At the r²SCAN+rVV10 level, Ni2CuAl4 (I4/mmm) (on the lattice of Ni2CuZn4) shows a magnetic moment of 0.00 μB per atom.
At the r²SCAN+D3(BJ) level, 1T-vanadium(IV) selenide ((0001) biaxial strain, ε = -0.8%) shows a magnetic moment of 0.36 μB per atom.
At the PBEsol+SOC level, GaCoMn2 (F-43m) ((001) biaxial strain, ε = +3.6%) shows a magnetic moment of 1.82 μB per atom. Experimentally, unstrained GaCoMn2 (F-43m) has a saturation moment per atom of 0.505 μB (polycrystal, SQUID magnetometry at 5 K in 5 T).
At the DFT-r2SCAN level, γ′-tetrairon mononitride shows a magnetic moment of 2.18 μB per atom. As measured, it has a saturation moment per atom of 1.8 μB (γ', 0 K).
At the HSE03 level, Mo2SSe3 (C2/m) (using the Zr2SSe3 cell parameters) shows a magnetic moment of 0.48 μB per atom.
At the PBEsol+SOC level, fct iron platinum shows a magnetic moment of 1.58 μB per atom. When it is measured, the net moment is 1.7 μB/atom.
According to DFT-HSE06, RuPbTeO6 (P312) ((0001) biaxial strain, ε = -2%) has a magnetic moment of 0.22 μB per atom.
According to BEEF-vdW, PdAu2Cr (P4/mmm) has a magnetic moment of 1.07 μB per atom.
At the DFT-HSE06 level, GaMnGe (P4/nmm) (uniaxial strain ∥ [100]: -2.4%, transverse dimensions constant) shows a magnetic moment of 1.25 μB per atom. Experimentally, unstrained GaMnGe (P4/nmm) has a saturation moment per atom of 0.5533 μB (4.2 K, saturation magnetization).
According to DFT-PBEsol, cobalt zirconium hexafluoride (CoZrF6) (R-3) has a magnetic moment of 0.38 μB per atom.
At the DFT-PBEsol level, paramontroseite vanadium(IV) oxide ((010) biaxial strain, ε = -2.4%) shows a magnetic moment of 0.33 μB per atom.
At the DFT-r2SCAN level, Au5Cr (C2/m) (remark: not the ground state) shows a magnetic moment of 0.72 μB per atom.